Computed values

| Compound | Symmetry | System | measured | Theory | Remark | Result |
|---|---|---|---|---|---|---|
| tetragonal Cd5OSe4 | I-4m2, no. 119 | in the unit cell of Cd5OS4 | - | DFT (r2SCAN) | - | theoretical lowest direct bandgap 0.957 eV |
| tetragonal Na2BaSiTe4 | I-42m, no. 121 | - | - | mBEEF | - | harmonic average of the effective mass of holes over crystal directions 0.817 m_0 |
| monoclinic ZnHgTeSe | Cm, no. 8 | - | - | B1WC | - | theoretical lowest direct bandgap 0.630 eV |
| orthorhombic GeMo3C3Sn | Amm2, no. 38 | - | - | PET-OMat-S (machine-learned potential) | - | lowest zone-centre optic mode frequency (negative when imaginary) 75.42 cm-1 |
| Zn3WN4 | I-42m | - | - | DFT (PBEsol) | - | shear modulus (VRH average) 63.09 GPa; E_Hill 167.7 GPa; second-order elastic constant C11 222.4 GPa; second-order elastic constant C12 133.1 GPa; second-order elastic constant C13 135.9 GPa |
| monoclinic IrCu2Al | P2/m, no. 10 | - | - | hybrid DFT (HSE06) | - | theoretical bandgap energy 0.00 eV |
| monoclinic STO (SrTiO3) | P21/m, no. 11 | uniaxially strained by -3% along [001] | unstrained SrTiO3 (Pm-3m): volume 11.85 Å³/atom (diffraction) | DFT (r2SCAN) | - | cell volume per atom 16.1 Å^3/atom |
| tetragonal La2CuGeAl6 | P4mm, no. 99 | - | - | PET-OMat-S (machine-learned potential) | - | second-order elastic constant C44 29.94 GPa; Poisson's ratio from the Hill-averaged bulk and shear moduli 0.302; longitudinal sound velocity vl (polycrystalline) 5.026 km/s; shear sound speed (polycrystalline) 2.675 km/s; elastic-constant Debye temperature TD 326.1 K |
| tetragonal Au3Mn2 | I4/mmm, no. 139 | - | - | DFT (r2SCAN) | not the ground state | cell volume per atom 16.7 Å^3/atom |
| trigonal Hf2ZrSe2Te4 | P3m1, no. 156 | - | - | DFT (LDA) | - | formation energy -1.00 eV per atom |
| TiZr3Ga2 | Fmm2 | - | - | DFT (PBEsol) | - | longitudinal sound velocity vl (polycrystalline) 5.334 km/s; shear sound speed (polycrystalline) 2.903 km/s; elastic-constant Debye temperature TD 362.6 K |
| hexagonal BiTeF | P63mc, no. 186 | biaxial ε∥ = +1%, (0001) plane | - | AM05 | - | strain-induced change in total energy 1.226 meV/atom; average in-plane normal stress (+ tensile, − compressive) 0.725 GPa |
| monoclinic Ga3AlNAs3 | Pm, no. 6 | +1% (001) biaxial strain, out-of-plane dimension fixed | - | DFT (PBEsol) | without LO-TO splitting | top zone-centre optical mode 497 cm-1 |
| orthorhombic LaCo2PtAl2 | Cccm, no. 66 | - | - | PET-OMat-S (machine-learned potential) | - | cell volume per atom 16.6 Å^3/atom |
| orthorhombic Mo2PtCo | Pmm2, no. 25 | - | - | hybrid DFT (HSE06) | - | average DOS within approximately ±0.2 eV of the Fermi level 0.451 states/eV per atom; mean Fermi speed 6.144 10⁵ m/s; shear modulus (VRH average) 159.2 GPa; E_Hill 405.6 GPa; Poisson's ratio from the Hill-averaged bulk and shear moduli 0.274; longitudinal sound velocity vl (polycrystalline) 6.171 km/s |
| rhombohedral Hf3TaTi6Ir2 | R3m, no. 160 | - | - | MACE-MPA-0 (machine-learned potential) | - | shear sound speed (polycrystalline) 2.373 km/s; elastic-constant Debye temperature TD 303.2 K |
| CdZn3S2Se2 | Amm2 | - | - | DFT (LDA) | - | theoretical bandgap energy 1.18 eV |
| Zr2AgAl | I4/mmm | - | - | TM | - | formation energy -0.23 eV per atom |
| cubic Mn4Ni4BiSb3 | P-43m, no. 215 | - | - | DFT (r2SCAN) | - | average DOS within approximately ±0.4 eV of the Fermi level 0.288 states/eV per atom; shear modulus (VRH average) 52.06 GPa; E_Hill 134.0 GPa; second-order elastic constant C11 170.5 GPa; second-order elastic constant C12 71.94 GPa; second-order elastic constant C44 53.98 GPa |
| tetragonal RuPd | P4/nmm, no. 129 | - | - | HSEsol | - | average DOS within approximately ±0.2 eV of the Fermi level 0.784 states/eV per atom; mean Fermi speed 6.066 10⁵ m/s |
| monoclinic ordered Si0.5Ge0.25Sn0.25 | Cm, no. 8 | - | - | SCAN+rVV10 | doubtful: it includes the strain energy of another functional's geometry | formation energy 0.23 eV per atom |
| tetragonal HfRu2Si2 | I4/mmm, no. 139 | - | - | PBEsol+DMFT | - | theoretical bandgap energy 0.00 eV |
| ZnAg3Zr4Bi4 | I4mm | on the lattice of Mg3ZnZr4Bi4 | - | DFT (r2SCAN) | without LO-TO splitting | top zone-centre optical mode 206 cm-1 |
| trigonal AgTlGeF6 | P312, no. 149 | -4.5% (0001) biaxial strain, out-of-plane dimension fixed | - | DFT (r2SCAN) | - | theoretical lowest direct bandgap 3.521 eV |
| trigonal Cu4SSeTe2 | P3m1, no. 156 | biaxial ε∥ = +3%, (10-10) plane | - | r2SCAN+rVV10+SOC | - | average DOS within approximately ±0.2 eV of the Fermi level 0.731 states/eV per atom |
| tetragonal YMn2Ga2C | P4/mmm, no. 123 | uniaxially strained by -1% along [100] | - | DFT (PBEsol) | without LO-TO splitting | top zone-centre optical mode 641 cm-1 |
| hexagonal HfTaCSb | P-6m2, no. 187 | - | - | DFT (PBEsol) | - | formation energy -0.62 eV per atom |
| monoclinic In6S2Se2Te5 | C2/m, no. 12 | in the unit cell of Sb6S2Se2Te5 | - | rVV10 | - | average DOS within approximately ±0.4 eV of the Fermi level 0.321 states/eV per atom |
| tetragonal LaPtZnAl2 | I4mm, no. 107 | in the unit cell of SrPtZnAl2 | - | DFT (PBEsol) | - | electrical resistivity at 300 K 25.3 μΩ cm |
| rhombohedral cesium germanium tribromide | - | - | highest zone-centre phonon 160 cm⁻¹ (powder, unpolarised Raman) | DFT (r2SCAN) | without LO-TO splitting | top zone-centre optical mode 169 cm-1 |
| tetragonal La3Y3Au4Zn2 | I4/mmm, no. 139 | - | - | hybrid DFT (HSE06) | - | theoretical bandgap energy 0.00 eV |
| tetragonal AcAgOS | P4/nmm, no. 129 | - | - | DFT (r2SCAN) | - | cell volume per atom 20.1 Å^3/atom |